DFT results

| Compound | Symmetry | System | Functional | Remark | Result | expt. |
|---|---|---|---|---|---|---|
| MgCdZn2O4 | P3m1 | -1.5% biaxial strain in the (0001) plane | DFT (PBEsol) | - | strain along the (0001) plane normal 1.465 % | - |
| magnesium orthostannate | P-3m1 | - | PBE0 | - | calculated band gap 4.39 eV | - |
| Ni4N | Pm-3m | -1% biaxial strain in the (110) plane | DFT (PBE) | - | calculated band gap 0.00 eV | - |
| Rb2TaNbO6 | Pm | on the lattice of K2TaNbO6 | DFT-LDA | - | CBM effective mass 0.42 m_e | - |
| potassium tantalate | Cmcm | - | MACE-MPA-0 (machine-learned potential) | - | enthalpy of formation -2.64 eV atom⁻¹ | KTaO3 (perovskite, Pm-3m): formation enthalpy -1408 kJ/mol, or -2.919 eV/atom (powder, calorimetry) |
| zinc blende indium phosphide | F-43m | -4.5% biaxial strain in the (001) plane | DFT-LDA | without LO-TO splitting | highest Γ-point phonon frequency 333 cm-1 | unstrained InP (zinc blende, F-43m): highest zone-centre phonon 305 cm⁻¹ (single crystal, 300 K, Raman scattering) |
| In3As2Sb | P1 | +1.5% biaxial strain in the (010) plane | DFT (PBEsol) | doubtful: it relaxed to a cell whose proportions differ from the given one's by over 8% | volume per atom 30.9 Å³ per atom | - |
| Li3N | P6/mmm | -1% uniaxial strain along [0001] | r2SCAN meta-GGA | - | energy difference ΔE with respect to the unstrained lattice 0.623 meV/atom; uniaxial stress σ (positive in tension) -1.571 GPa | - |
| Cd2Cu2S3Se | Cm | - | DFT (PBEsol) | - | volume per atom 21.3 Å³ per atom | - |
| Ge7C | Amm2 | - | PW91 | - | enthalpy of formation 0.32 eV atom⁻¹ | - |
| AlB3N4 | P-6m2 | at 2 GPa | MACE-MPA-0+D3(BJ) (machine-learned potential) | - | volume per atom 10.1 Å³ per atom | - |
| Hf4ZrN5 | R-3m | +3% biaxial strain in the (010) plane, other dimensions held | DFT (PBE) | - | electronic DOS in a window of about ±0.2 eV centered on the Fermi energy 0.326 states/eV per atom | - |
| cubic SrRuO3 | Pm-3m | - | DFT (PBE) | not the ground state | volume per atom 12.5 Å³ per atom | SrRuO3 (Pnma): volume 12.08 Å³/atom (diffraction) |
| Au2In2SeS3 | C2 | - | AM05 | - | calculated band gap 1.34 eV | - |
| ScSb3Se3Te3 | Cm | - | DFT (PBE) | - | minimum first-shell coordination distance d_min of Sb 2.724 angstrom; longest Sb–X distance (X = first-shell neighbor) 3.947 angstrom | - |
| SnPbGe2 | P-4m2 | -1.5% biaxial strain in the (110) plane | PW91 | doubtful | electronic DOS in a window of about ±0.2 eV centered on the Fermi energy 0.124 states/eV per atom | - |
| ScAlN2 | R-3m | - | DFT-LDA | doubtful: it includes the strain energy of another functional's geometry | energy relative to the P4/mmm ordering -106.1 meV/atom | - |
| Hf3SSe5 | R3 | +1% biaxial strain in the (0001) plane | SCAN | - | calculated band gap 0.90 eV | - |
| Pb3GeSn2 | P3m1 | - | rev-vdW-DF2 | - | electronic DOS in a window of about ±0.2 eV centered on the Fermi energy 0.215 states/eV per atom | - |
| ScSbO4 | Cmmm | +3.6% shear strain between [001] and [010] | DFT (PBE) | doubtful: the differences between the cells may be largely numerical noise or rounding | CBM effective mass 0.33 m_e | - |
| Ti5CN4 | C2/m | -3% biaxial strain in the (001) plane | DFT-LDA | - | electronic DOS in a window of about ±0.2 eV centered on the Fermi energy 0.341 states/eV per atom | - |
| Ta5VC6 | C2/m | - | PET-OMat-S (machine-learned potential) | - | volume per atom 10.9 Å³ per atom | - |
| K2Na2OCl2 | I4/mmm | on the lattice of K2Na2OBr2 | HSE06@PBE | - | calculated smallest direct gap 2.674 eV | - |
| NaLa2FeO6 | R-3 | - | PBE0 | - | highest spin magnetic moment among all atomic sites 2.671 μ_B | - |
| fct PtFe | - | - | LDA (VWN) | - | total magnetic moment per atom 0.00 μB/atom | net moment 1.7 μB/atom |
| beta-Si3N4 | P63/m | -1.6% biaxial strain in the (10-10) plane | HSE06@PBE | - | calculated band gap 5.99 eV | unstrained Si3N4 (amorphous): band gap 5.0 eV (298 K) |
| WHfTe4 | P-6m2 | at 4 GPa | rev-vdW-DF2 | - | electronic DOS in a window of about ±0.2 eV centered on the Fermi energy 0.334 states/eV per atom | - |
| Mg3PbF8 | Pm-3m | - | DFT (PBE) | - | volume per atom 12.3 Å³ per atom | - |
| chromium diselenide | - | nanosheet | PBE+rVV10L | - | electronic DOS in a window of about ±0.2 eV centered on the Fermi energy 0.781 states/eV per atom; electron spin polarization in an energy window around EF 85.19 %; highest spin magnetic moment among all atomic sites 2.491 μ_B | - |
| Mo | Im-3m | - | DFT (PBEsol) | - | electronic DOS in a window of about ±0.2 eV centered on the Fermi energy 0.619 states/eV per atom; Fermi-surface average of vF 7.944 10⁵ m/s; VRH shear modulus G 124.9 GPa; Hill Young's modulus EH 326.1 GPa; c11 492.5 GPa; c12 172.9 GPa | shear modulus 120 GPa (polycrystal, arc-cast), Young's modulus 317 GPa (bcc, 293 K), C11 463.7 GPa (single crystal, 273 K), C12 176 GPa (bcc) |
| Sr2HfNbO6 | I4/m | -2.25% biaxial strain in the (100) plane, other dimensions held | r2SCAN meta-GGA | - | electronic DOS in a window of about ±0.2 eV centered on the Fermi energy 0.239 states/eV per atom; energy difference ΔE with respect to the unstrained lattice 19.94 meV/atom; mean in-plane stress σ∥ (positive = tensile) -10.90 GPa | - |
| YSc2InN4 | I-4m2 | - | DFT (PBE) | doubtful: it includes the strain energy of another functional's geometry | enthalpy of formation -1.30 eV atom⁻¹ | - |